DFT results

rev-vdW-DF2 predicts that monoclinic PtSe6Sn2 (C2/m, No. 12) (-1% biaxial strain in the (001) plane) has an average volume per atom of 24.1 Å³ per atom.
rVV10 gives triclinic C16H24B2P2 (P-1, No. 2) (at 1 GPa) an average volume per atom of 8.7 Å³ per atom. Measurements on C16H24B2P2 (P-1) at ambient pressure find a volume of 9.55 Å³/atom (99 K, diffraction).
LDA predicts that hexagonal CFKO3Sr (P-6m2, No. 187) has an average volume per atom of 14.9 Å³ per atom. Experimentally, it has a volume of 16.07 Å³/atom (293 K, diffraction).
BEEF-vdW gives Y2Ni2O7 (Fd-3m) an average volume per atom of 11.2 Å³ per atom.